Calculations on Al$_2$NiCo [#123] (+4.5% shear strain between [100] and [001]) with r2SCAN yield a magnetic moment of 0.2 Bohr magnetons per atom. With PBEsol+D3, we obtain for AlGa$_3$PAs$_3$ [#8] (+2.4% biaxial strain in the (010) plane) a calculated bandgap energy of 0.6 eV. Calculations on Mo$_3$TaN$_4$ [#10] (+1.5% uniaxial strain along [001]) with r2SCAN yield a distance from Ta to its farthest first-shell neighbor of 2.205 Å and an average lateral strain of -0.384 %. Calculations on NbTaLu$_2$O$_8$ [#3] with PBE yield a volume per atom of 12 A^3/atom. With LDA, we obtain for cubic CsGeI3 [Pm-3m] (remark: doubtful: differences from other cells or methods may come from unequal k-meshes, smearings or other settings) a volume per atom of 39 A^3/atom. Experiment gives CsGeI3 (R3m) a volume of 42.79 Å³/atom (293 K, diffraction). Calculations on InGa3As4 [P-43m] with PBE yield a volume per atom of 25 A^3/atom. Calculations on BiRbSe$_2$ [#166] with PBE+D3(BJ) (remark: doubtful) yield a directionally averaged hole effective mass (harmonic mean) of 0.811 m_0. Calculations on Ca$_3$SiTe [#156] (on the lattice of Ca3SiSe) with HSE06+D3(BJ)-ATM yield a calculated bandgap energy of 0.9 eV.